Calculated properties

formula, symmetry, case, theory, remark, result, experimental value
hcp Al, P63/mmc, -, DFT-PBEsol, -, mean atomic volume 16.4 Å³/atom, Al (Fm-3m): volume = 16.60 Å³/atom (diffraction)
AlGaP2, P3m1, +1.6% uniaxial strain along [0001], revPBE, without LO-TO splitting, highest-frequency Γ mode without LO–TO splitting 415 cm-1, -
HfSnS2Se2, -, sheet, DFT-r2SCAN, doubtful: the gap is so narrow that the bands may be crossed or inverted, theoretical direct band gap 0.810 eV, -
TiCoCuAl, P4mm, +0.8% biaxial strain in the (001) plane, PET-OMat-S (machine-learned potential), -, energy difference ΔE with respect to the unstrained lattice 0.620 meV atom⁻¹; average in-plane stress (σxx + σyy)/2 (tensile > 0) 0.912 GPa, -
ZrSiSe, P4/nmm, -, DFT (LDA), doubtful: it includes the strain energy of another functional's geometry, heat of formation -1.18 eV per atom, -
VWSi2, Pmm2, +1.2% biaxial strain in the (010) plane, r2SCAN+rVV10, -, DOS near EF (about ±0.2 eV) 0.512 states/eV per atom; mean magnitude of the group velocity on the Fermi surface 3.986 10⁵ m/s; energy difference ΔE with respect to the unstrained lattice 1.475 meV atom⁻¹; average in-plane stress (σxx + σyy)/2 (tensile > 0) 1.338 GPa, -
NbO2, P42/mnm, on the lattice of VO2, DFT-PBEsol, -, mean distance to the closest neighbouring atom 1.870 angstrom; average nearest-neighbor distance at the 6-coordinate Nb site 1.916 angstrom, -
NbInBa2O6, P4/mmm, -, PET-OMAD-S (machine-learned potential), -, lowest zone-center optical phonon frequency (negative if imaginary) -178.9 cm-1, -
Ta2LiAgO6, R3, -, DFT-PBEsol, -, mean atomic volume 11.4 Å³/atom, -
TiMoSe2Te2, Pm, -, r2SCAN+rVV10, -, DOS near EF (about ±0.4 eV) 0.585 states/eV per atom, -
NbCuO3, R-3, -, DFT-PBE, -, energy per atom referenced to the R-3c structure 8.00 meV atom⁻¹, -
GaY3As4, P3m1, at 8 GPa, PET-OMAD-S (machine-learned potential), doubtful, mean atomic volume 25.3 Å³/atom, -
Zr3Si3N8, R-3m, -, HSE06@PBE, -, theoretical E_gap 2.36 eV, -
BiSbI6, -, "2D sheet, -1% uniaxial strain along a shortest lattice vector", DFT-r2SCAN, -, theoretical direct band gap 2.682 eV, -
MnTe2, P63/mmc, -, DFT-r2SCAN, -, total magnetic moment per atom 1.01 μB/atom, -
Al3GaN4, P3m1, -, DFT-PBE, without LO-TO splitting, highest-frequency Γ mode without LO–TO splitting 794 cm-1, -